{"compound": "Ni4PdPt3Si8", "space_group": "Pm, No. 6", "system": "pressurized to 5 GPa", "method": "DFT (PBEsol)", "a-axis lattice constant [Å]": 7.812, "unit-cell edge length b [Å]": 3.430, "lattice constant c [Å]": 7.815, "mass density [g/cm3]": 9.159, "nearest-neighbor distance averaged over all atoms [Å]": 2.315, "smallest first-neighbour distance of silicon [Å]": 2.244}
{"compound": "Cs2RbCrO3", "space_group": "P21/c", "method": "PBE+U", "net magnetic moment μ [μ_B/atom]": 0.4}
{"compound": "NbO6Sr2Ti", "space_group": "P4/mmm, No. 123", "system": "sheared by +1.5% between the [110] and [001] axes", "method": "MACE-MPA-0 (machine-learned potential)", "energy difference ΔE with respect to the unstrained lattice [meV per atom]": 0.696, "shear stress component [GPa]": 1.144}
{"compound": "Co4InP", "space_group": "P-6m2, No. 187", "system": "in the unit cell of Co4GeP", "method": "DFT (PBE)", "calculated band gap [eV]": 0.0}
{"compound": "AlBN2", "space_group": "P-3m1, No. 164", "system": "pressurized to 3 GPa", "method": "PBEsol+D3", "electron effective mass m* [m0]": 0.62}
{"compound": "BiBr8Nb", "space_group": "C2/m, No. 12", "method": "PBE+D3(BJ)", "smallest first-neighbour distance of bismuth [Å]": 2.760, "d_max from Bi to its first coordination shell [Å]": 2.910}
{"compound": "As", "system": "2D sheet, uniaxial ΔL/L0 = +1% along the in-plane direction orthogonal to a shortest lattice vector", "method": "DFT-LDA", "remark": "doubtful: the gap is so narrow that the bands may be inverted", "electron effective mass m* [m0]": 0.39}
{"compound": "ordered In0.5Ga0.5Se0.5Te0.5", "space_group": "P6_3mc, No. 186", "method": "PBE+D3(BJ)", "formation energy [eV/atom]": -0.3}
{"compound": "BaGaLi3Te4", "space_group": "P-43m, No. 215", "system": "in the unit cell of Li3SrGaTe4", "method": "PET-OMAD-S (machine-learned potential)", "lowest Γ-point phonon frequency excluding acoustic modes (imaginary reported as negative) [cm-1]": 46.26}
{"compound": "θ-NTa", "system": "-3% (0001) biaxial strain", "expt.": "unstrained NTa (P-6m2): volume = 10.78 Å³/atom (diffraction)", "method": "optB88-vdW", "cell volume per atom [Å³ per atom]": 10}
{"compound": "Hf3Zr2N5", "space_group": "C2/m", "system": "-3% uniaxial strain along [100]", "method": "DFT (PBE)", "average DOS within approximately ±0.2 eV of the Fermi level [states/eV per atom]": 0.319, "energy difference ΔE with respect to the unstrained lattice [meV per atom]": 10.75, "longitudinal stress in uniaxial tension (+) or compression (−) [GPa]": -9.810}
{"compound": "Li5TaO5", "space_group": "C2/m", "system": "-1.6% uniaxial strain along [100]", "method": "optB88-vdW", "cell volume per atom [Å³ per atom]": 10}